DFT results

When In3GaAs2Sb2 (space group P-4m2, #115) is calculated with MACE-MPA-0+D3(BJ) (machine-learned potential), the GH is 20.40 GPa, the Young's modulus (Voigt–Reuss–Hill average) is 54.18 GPa, the C11 is 86.24 GPa, the C12 is 24.95 GPa, the C13 is 45.29 GPa and the C33 is 68.39 GPa.
When PtCu5Sn6 (space group C2/m, #12) ((001) biaxial strain, ε = +3%) is calculated with MACE-MPA-0 (machine-learned potential), the volume per atom is 20.3 Å^3/atom.
We ran PBE+D3(BJ) on AgSe3 (space group P4/mmm, #123) and found that its lowest optical phonon frequency at Γ (imaginary shown as negative) is 21.46 1/cm.
When PdPtSi2 (space group P21/m, #11) (-0.5% uniaxial strain parallel to [010]) is calculated with PBEsol, the ΔE vs. the undeformed cell is 0.179 meV atom⁻¹ and the uniaxial stress σ (positive in tension) is -0.585 GPa.
When Ba2Ca2MnF10 (space group C2/m, #12) is calculated with PBE+U, the volume per atom is 16.4 Å^3/atom.
When CuAuRe2O8 (space group I-4, #82) is calculated with PW91, the CBM effective mass is 1.00 m_e.
When K2AgVSe4 (space group Fddd) is calculated with PBEsol, the volume per atom is 27.5 Å^3/atom. Experiment gives K2AgVSe4 (Fddd) a volume of 28.67 Å³/atom (diffraction).
We ran PBEsol on Ti6AlSb (space group P-6m2, #187) (pressure: 7.5 GPa) and found that its D(E) averaged from about 0.2 eV below to about 0.2 eV above EF is 0.990 states/eV per atom.
When LiCuBr2 (space group P-4m2, #115) ((001) biaxial strain, ε = -1.5%) is calculated with PBE+D3(BJ), the ΔE vs. the undeformed cell is 0.829 meV atom⁻¹ and the average in-plane stress (σxx + σyy)/2 (tensile > 0) is -0.412 GPa.
When AuCd3 (space group Pm-3m, #221) is calculated with PBEsol, the density is 11.54 g/cc, the nearest-neighbor distance averaged over all atoms is 3.007 Å, the cell length a is 4.252 Å and the mean distance d_avg of the 12 nearest atoms from the Cd site is 3.007 Å. In the lab, AuCd3 (Cu3P type, P63cm) shows a density of 10.88 g/cm³ (X-ray density, X-ray diffraction).
We ran PBEsol on SiSe2 (space group P3121) (+1% biaxial strain in the (0001) plane) (remark: without LO-TO splitting) and found that its maximum zone-center phonon frequency (no LO-TO splitting) is 428 1/cm. Experiment gives unstrained SiSe2 (bulk chain structure of edge-sharing tetrahedra, Ibam) a highest zone-centre phonon of 515 cm⁻¹ (Raman).
We ran PET-OMat-S (machine-learned potential) on Co3Ir2Si10 (space group R-3m, #166) and found that its lowest optical phonon frequency at Γ (imaginary shown as negative) is 49.57 1/cm.
When SnZrWTe6 (space group P3m1, #156) is calculated with rev-vdW-DF2, the D(E) averaged from about 0.2 eV below to about 0.2 eV above EF is 0.544 states/eV per atom.
We ran PBEsol on bcc Sr ((001) biaxial strain, ε = +1.6%) and found that its D(E) averaged from about 0.2 eV below to about 0.2 eV above EF is 1.149 states/eV per atom, its ΔE vs. the undeformed cell is 0.481 meV atom⁻¹ and its average in-plane stress (σxx + σyy)/2 (tensile > 0) is 0.153 GPa.
When CdZnSSe (space group Pmm2) is calculated with PBE0@PBE, the calculated minimum direct energy gap is 2.499 eV. Experiment gives Cd0.5Zn0.5S0.5Se0.5 (wurtzite, P63mc) a band gap of 2.43 eV (film, 300 K, optical transmission).
We ran MS2 on a 2D sheet of InGaS2 (+3% in-plane uniaxial strain perpendicular to the shortest lattice vector, other dimensions fixed) (remark: doubtful) and found that its electron affinity is 4.24 eV.